{"formula": "monoclinic MoIrGe2", "sg": "P2_1", "xc": "PW91", "calculated band-gap energy [eV]": 0.00}
{"formula": "BaPbZr2O6", "sg": "Amm2", "case": "-3% biaxial strain in the (100) plane", "xc": "GGA-PBEsol", "calculated band-gap energy [eV]": 3.38}
{"formula": "tetragonal CuZn2ScSe4", "sg": "I-42m", "case": "-2% biaxial strain in the (001) plane", "xc": "GGA-PBE", "calculated band-gap energy [eV]": 1.25}
{"formula": "tetragonal Ni9GaAl2", "sg": "P4/mmm", "case": "+1% uniaxial strain along [100]", "xc": "LDA", "calculated band-gap energy [eV]": 0.00}
{"formula": "tetragonal Ga2AlAs2P", "sg": "I-4m2", "xc": "GGA-PBEsol", "calculated band-gap energy [eV]": 1.01}
{"formula": "trigonal LiAgSn2", "sg": "P-3m1", "case": "at 1 GPa", "xc": "GGA-PBE", "calculated band-gap energy [eV]": 0.00}
{"formula": "BiAs3Se3Te3", "case": "two-dimensional (2D) nanosheet, on the lattice of BiSb3Se3Te3", "xc": "rSCAN", "calculated band-gap energy [eV]": 0.64}
{"formula": "Ge7Si3", "sg": "R3m", "case": "-1% uniaxial strain along [11-20]", "xc": "GGA-PBE", "calculated band-gap energy [eV]": 0.31}
{"formula": "ScGaO3", "sg": "R-3", "xc": "HSE", "calculated band-gap energy [eV]": 6.38}
{"formula": "tetragonal Mn4AuZn3", "sg": "P4/mmm", "case": "+0.5% uniaxial strain along [100]", "xc": "LDA (VWN)", "calculated band-gap energy [eV]": 0.00}
{"formula": "cubic Cu2S", "sg": "Pn-3m", "lab value": "Cu2S (phase not stated): band gap = 1.2 eV (0 K)", "xc": "B3PW91", "calculated band-gap energy [eV]": 2.81}
{"formula": "Ge2TeSe", "case": "sheet, +2% uniaxial strain along a shortest lattice vector, other dimensions held", "xc": "HSE06@PBE", "remark": "doubtful: the k-points may have missed a band edge, or a crossing of bands", "calculated band-gap energy [eV]": 1.29}
{"formula": "tetragonal SiS2", "sg": "I-42d", "case": "+1.5% biaxial strain in the (001) plane", "xc": "PBEsol0", "calculated band-gap energy [eV]": 4.52}
{"formula": "trigonal Hf3Mo3C2N4", "sg": "P3m1", "xc": "optB86b-vdW", "calculated band-gap energy [eV]": 0.00}
{"formula": "As2Se3", "sg": "C2/m", "lab value": "As2Se3 (amorphous): optical gap = 1.76 eV (298 K, Tauc gap)", "xc": "HSE06@PBE", "calculated band-gap energy [eV]": 0.92}
{"formula": "monoclinic SnCSi2O8", "sg": "C2", "case": "-0.75% biaxial strain in the (001) plane", "xc": "LDA", "calculated band-gap energy [eV]": 2.78}
{"formula": "tetragonal SrWO2Se", "sg": "P4/mmm", "xc": "GGA-PBEsol", "calculated band-gap energy [eV]": 0.00}
{"formula": "tetragonal Ti2CN", "sg": "P4/mmm", "xc": "revPBE", "calculated band-gap energy [eV]": 0.00}
{"formula": "cubic V3Al2N", "sg": "P4_132", "case": "on the lattice of V3Ga2N", "xc": "TPSS", "calculated band-gap energy [eV]": 0.00}
{"formula": "tetragonal ordered Sc0.25Ga0.25Al0.5N", "sg": "P-42m", "case": "+1.5% shear strain between [001] and [100]", "xc": "PBE0", "calculated band-gap energy [eV]": 5.05}
{"formula": "trigonal ordered Sn0.5Ge0.5O2", "sg": "P-3m1", "case": "+2% biaxial strain in the (0001) plane", "xc": "HSE", "calculated band-gap energy [eV]": 2.47}
{"formula": "h-BN", "sg": "P6_3/mmc", "case": "+2% biaxial strain in the (0001) plane", "lab value": "unstrained BN (hexagonal, P63/mmc): band gap = 6.4 eV (approximate)", "xc": "GW (G₀W₀@LDA)", "calculated band-gap energy [eV]": 4.73}
{"formula": "trigonal CrFeAs2", "sg": "P-3m1", "case": "+0.5% biaxial strain in the (0001) plane", "xc": "WC", "calculated band-gap energy [eV]": 0.00}
{"formula": "tetragonal MgSnN2", "sg": "I-42d", "lab value": "MgSnN2 (alloy, Fm-3m): band gap = 2.3 eV", "xc": "HSE06@PBE", "calculated band-gap energy [eV]": 1.97}
{"formula": "monoclinic In2GaSb3", "sg": "Cc", "case": "-0.5% biaxial strain in the (010) plane", "xc": "GGA-PBE", "calculated band-gap energy [eV]": 0.00}
{"formula": "CdI2-type NiO2", "case": "-1.5% biaxial strain in the (0001) plane", "xc": "LDA (VWN)", "calculated band-gap energy [eV]": 0.75}
{"formula": "cubic Mg2SiO4", "sg": "Fd-3m", "case": "-3% biaxial strain in the (001) plane", "lab value": "unstrained Mg2SiO4 (forsterite, Pnma): band gap = 7.8 eV", "xc": "GGA-PBEsol", "calculated band-gap energy [eV]": 5.18}
{"formula": "GeBi2Te4", "case": "sheet", "xc": "HSE06@PBE", "calculated band-gap energy [eV]": 1.38}
{"formula": "monoclinic ordered Ge1.5Si1.5N4", "sg": "C2", "case": "+2.25% biaxial strain in the (010) plane", "xc": "HSE06@PBE", "calculated band-gap energy [eV]": 3.81}
{"formula": "ordered Sn0.5Ge0.5Te", "case": "two-dimensional (2D) nanosheet", "xc": "GGA-PBE", "calculated band-gap energy [eV]": 0.68}
{"formula": "trigonal ordered Sn0.2Si0.8C", "sg": "P3m1", "case": "at 3 GPa", "xc": "GGA-PBEsol", "calculated band-gap energy [eV]": 0.47}
{"formula": "TaVW2S8", "sg": "Pmm2", "case": "on the lattice of TaNbW2S8", "xc": "LDA", "calculated band-gap energy [eV]": 0.00}